Computed values

Within hybrid DFT (HSE06), Y3SbSe2 (Immm) is found to have a calculated bandgap of 0.00 eV. Hf1 S2 Sn1 (R-3m, No. 166) was studied in r2SCAN+SOC, where its calculated bandgap equals 0.00 eV. Rh2 Zr1 (P63/mmc, No. 194) (keeping the NbRh2 lattice) was studied in hybrid DFT (HSE06), where its calculated bandgap equals 0.00 eV. L12 Pt3In (uniaxial strain ε = +0.75% along [111]) was studied in hybrid DFT (HSE06), where its calculated bandgap equals 0.00 eV. Experimentally, unstrained Pt3In (Cu3Au type, Pm-3m) has a band gap of 0 eV (a metal, no gap). Within DFT (r2SCAN), Ag1 F2 K1 (P63/mmc, No. 194) (ε_biax = -1.5% in the (11-20) plane) is found to have a calculated bandgap of 2.10 eV. C1 Ge6 Si1 (P3m1, No. 156) (ε_biax = -0.75% in the (0001) plane) was studied in DFT (LDA), where its calculated bandgap equals 0.00 eV. ordered IrPTe0.25S0.75 (R3, No. 146) was studied in r2SCAN0, where its calculated bandgap equals 2.92 eV. Within optB88-vdW, Ge1 Hf1 (Cmcm, No. 63) is found to have a calculated bandgap of 0.00 eV. When Ge1 Hf1 (Pnma) is measured, the band gap is 0 eV (metallic, no gap). Within hybrid DFT (HSE06), Ga3AlPAs3 (Pmm2) (+3% biaxial strain in the (001) plane) is found to have a calculated bandgap of 1.46 eV. Within hybrid DFT (HSE06), HfPtAl (P63/mmc) is found to have a calculated bandgap of 0.00 eV. LaAuCdSb2 (P3m1) was studied in vdW-DF3-opt2 (remark: doubtful: the gap is so narrow that the bands may be crossed or inverted), where its calculated bandgap equals 0.06 eV. Within DFT-PBEsol, Ba1 In3 Li1 (I-4m2, No. 119) (keeping the BaZnIn3 lattice) is found to have a calculated bandgap of 0.00 eV.